ordered W0.75Mo0.25Se2 [Imm2, #44], (001) in-plane biaxial strain of +0.5% | PBE+D3(BJ) | lattice parameter along the a axis: 3.297 Å | lattice constant b: 25.67 Å | lattice parameter c: 5.675 Å | D_calc: 8.847 g cm⁻³ | mean nearest-neighbour (NN) spacing: 2.533 Å | shortest Se nearest-neighbour distance: 2.529 Å
Zr8CN3 [C222, #21], at 4 gigapascals | DFT (PBEsol) | lattice parameter along the a axis: 6.350 Å | lattice constant b: 9.449 Å | lattice parameter c: 6.352 Å | D_calc: 6.830 g cm⁻³ | mean nearest-neighbour (NN) spacing: 2.218 Å | mean distance d_avg of the 3 nearest atoms from the Zr site: 2.239 Å
CoIn3 [P42/mnm], -1.5% biaxial strain in the (001) plane | DFT (PBEsol) | lattice parameter along the a axis: 6.668 Å | lattice parameter c: 7.111 Å | D_calc: 8.474 g cm⁻³ | mean nearest-neighbour (NN) spacing: 2.565 Å | shortest Co nearest-neighbour distance: 2.542 Å | maximum first-shell Co–neighbour separation r_max: 2.813 Å [experiment: unstrained CoIn3 (P42/mnm): a = 6.834, c = 7.092 Å (diffraction)]
CuAlSe2 [Amm2, #38], (001) in-plane biaxial strain of +1% | rev-vdW-DF2 | lattice parameter along the a axis: 3.591 Å | lattice constant b: 3.566 Å | lattice parameter c: 12.92 Å | D_calc: 4.989 g cm⁻³ | mean nearest-neighbour (NN) spacing: 2.505 Å | shortest Al nearest-neighbour distance: 2.417 Å [experiment: unstrained CuAlSe2 (chalcopyrite, I-42d): density = 4.7 g/cm³]
Er2Co3Ge5 [C2/c, #15] | DFT (PBE) | lattice parameter along the a axis: 11.00 Å | lattice constant b: 11.77 Å | lattice parameter c: 5.711 Å | lattice angle β of the conventional cell: 119.1 °
Sr2RuNbO6 [P4/mmm] | DFT (PBEsol) | lattice parameter along the a axis: 5.592 Å | lattice parameter c: 3.973 Å | D_calc: 6.218 g cm⁻³ | mean nearest-neighbour (NN) spacing: 2.132 Å | shortest Sr nearest-neighbour distance: 2.796 Å | maximum first-shell Sr–neighbour separation r_max: 2.803 Å
rutile (TiO2), +1% [001] uniaxial strain | DFT (PBEsol) | lattice parameter along the a axis: 4.579 Å | lattice parameter c: 2.972 Å | D_calc: 4.257 g cm⁻³ | mean nearest-neighbour (NN) spacing: 1.952 Å | shortest O nearest-neighbour distance: 1.952 Å | maximum first-shell O–neighbour separation r_max: 1.972 Å [experiment: unstrained TiO2 (rutile, P42/mnm): a = 4.587, c = 2.954 Å (low temperature), density = 4.23 g/cm³ (natural mineral)]
tetragonal WO3 [P4/nmm, #129] | DFT (PBE) | lattice parameter along the a axis: 5.340 Å | lattice parameter c: 4.004 Å | D_calc: 6.743 g cm⁻³ | mean nearest-neighbour (NN) spacing: 1.829 Å | maximum first-shell W–neighbour separation r_max: 1.907 Å [experiment: a = 5.25, c = 3.915 Å (α (tetragonal), phase stable 720 to 900 C); WO3 (P21/c): density = 7.16 g/cm³ (crystalline, approximate)]
ZrReSe4 [P-6m2, #187], +1.6% [11-20] uniaxial strain | PBE+D3(BJ) | lattice parameter along the a axis: 3.482 Å | lattice parameter c: 12.34 Å | D_calc: 7.497 g cm⁻³ | mean nearest-neighbour (NN) spacing: 2.597 Å | shortest Se nearest-neighbour distance: 2.532 Å | maximum first-shell Se–neighbour separation r_max: 2.667 Å
Ge2SiN4 [Pm, #6], -2% [010] uniaxial strain | DFT-LDA | lattice parameter along the a axis: 7.887 Å | lattice constant b: 2.947 Å | lattice parameter c: 7.898 Å | D_calc: 4.784 g cm⁻³ | mean nearest-neighbour (NN) spacing: 1.768 Å | shortest N nearest-neighbour distance: 1.733 Å
BiNbTe2 [P-3m1, #164] | DFT (PBE) | lattice parameter along the a axis: 3.585 Å | lattice parameter c: 10.18 Å | D_calc: 8.162 g cm⁻³ | mean nearest-neighbour (NN) spacing: 3.001 Å
ordered W0.8Mo0.2C [Cm, #8], -1% [010] uniaxial strain | DFT (r2SCAN) | lattice parameter along the a axis: 7.611 Å | lattice constant b: 2.887 Å | lattice parameter c: 9.910 Å | D_calc: 14.25 g cm⁻³ | mean nearest-neighbour (NN) spacing: 2.195 Å | shortest W nearest-neighbour distance: 2.192 Å
BaCaF2Cl2 [P4mm, #99], +1.6% [001] uniaxial strain | DFT-LDA | lattice parameter along the a axis: 4.015 Å | lattice parameter c: 6.997 Å | D_calc: 4.215 g cm⁻³ | mean nearest-neighbour (NN) spacing: 2.604 Å | shortest F nearest-neighbour distance: 2.349 Å | maximum first-shell F–neighbour separation r_max: 3.027 Å
Mg3FeAl9Si5 [P-62m] | DFT (PBE) | lattice parameter along the a axis: 6.632 Å | lattice parameter c: 7.863 Å [experiment: a = 6.64, c = 7.92 Å (diffraction)]
CdHgSeTe [P3m1, #156], (0001) in-plane biaxial strain of -3% | DFT (r2SCAN) | lattice parameter along the a axis: 4.370 Å | lattice parameter c: 7.546 Å | D_calc: 6.915 g cm⁻³ | mean nearest-neighbour (NN) spacing: 2.685 Å | shortest Hg nearest-neighbour distance: 2.691 Å | maximum first-shell Hg–neighbour separation r_max: 2.813 Å
SnGe2Te3 [P4/mmm], at 6 GPa | DFT (r2SCAN) | lattice parameter along the a axis: 4.188 Å | lattice parameter c: 17.73 Å | D_calc: 6.905 g cm⁻³ | mean nearest-neighbour (NN) spacing: 2.916 Å | shortest Sn nearest-neighbour distance: 2.962 Å | maximum first-shell Sn–neighbour separation r_max: 3.009 Å
AlGaMgO4 [R3m], -1.2% biaxial strain in the (11-20) plane | DFT (PBEsol) | lattice parameter along the a axis: 3.128 Å | lattice parameter c: 25.02 Å | D_calc: 4.292 g cm⁻³ | mean nearest-neighbour (NN) spacing: 1.916 Å | shortest O nearest-neighbour distance: 1.818 Å | maximum first-shell O–neighbour separation r_max: 2.047 Å
ordered NbAs0.5P0.5 [Imm2, #44] | DFT-LDA | lattice parameter along the a axis: 3.335 Å | lattice constant b: 3.377 Å | lattice parameter c: 11.38 Å | D_calc: 7.560 g cm⁻³ | mean nearest-neighbour (NN) spacing: 2.526 Å | shortest P nearest-neighbour distance: 2.501 Å
SnGeTe4 [Cmc21], -0.75% biaxial strain in the (010) plane | rev-vdW-DF2 | lattice parameter along the a axis: 4.229 Å | lattice constant b: 14.80 Å | lattice parameter c: 11.85 Å | D_calc: 6.283 g cm⁻³ | mean nearest-neighbour (NN) spacing: 2.810 Å | shortest Sn nearest-neighbour distance: 2.911 Å
FeF2 [P4_2/mnm, #136], +1% [110] uniaxial strain | DFT (PBEsol) (remark: not the ground state) | lattice parameter along the a axis: 5.025 Å | lattice parameter c: 2.796 Å | D_calc: 4.415 g cm⁻³ | mean nearest-neighbour (NN) spacing: 2.021 Å | shortest Fe nearest-neighbour distance: 2.013 Å | maximum first-shell Fe–neighbour separation r_max: 2.079 Å [experiment: unstrained FeF2 (rutile, P42/mnm): a = 4.7, c = 3.31 Å, density = 4.28 g/cm³]
ordered Zr0.5Ti0.5O2 [Cmmm, #65], (001) in-plane biaxial strain of -0.5% | DFT (PBEsol) | lattice parameter along the a axis: 6.608 Å | lattice constant b: 6.673 Å | lattice parameter c: 3.118 Å | D_calc: 4.905 g cm⁻³ | mean nearest-neighbour (NN) spacing: 1.981 Å | shortest Ti nearest-neighbour distance: 1.944 Å [experiment: unstrained Zr0.5Ti0.5O2 (orthorhombic, Pbcn): density = 5.15 g/cm³ (theoretical density from unit cell)]
Y2NF2Br [P-6m2, #187], at 4.5 gigapascals | DFT-LDA | lattice parameter along the a axis: 3.850 Å | lattice parameter c: 15.06 Å | D_calc: 5.320 g cm⁻³ | mean nearest-neighbour (NN) spacing: 2.322 Å | shortest Y nearest-neighbour distance: 2.223 Å | maximum first-shell Y–neighbour separation r_max: 2.277 Å
Pd4Au3Ag [C2/m, #12], (100) in-plane biaxial strain of -1.5% | DFT (PBE) | lattice parameter along the a axis: 12.65 Å | lattice constant b: 2.811 Å | lattice parameter c: 9.301 Å | D_calc: 14.27 g cm⁻³ | mean nearest-neighbour (NN) spacing: 2.810 Å | shortest Pd nearest-neighbour distance: 2.809 Å
MnCo3PbGa3 [R3, #146], (0001) in-plane biaxial strain of -1% | DFT (PBEsol) | lattice parameter along the a axis: 6.690 Å | lattice parameter c: 8.510 Å | D_calc: 9.788 g cm⁻³ | mean nearest-neighbour (NN) spacing: 2.428 Å | shortest Pb nearest-neighbour distance: 2.589 Å | maximum first-shell Pb–neighbour separation r_max: 3.076 Å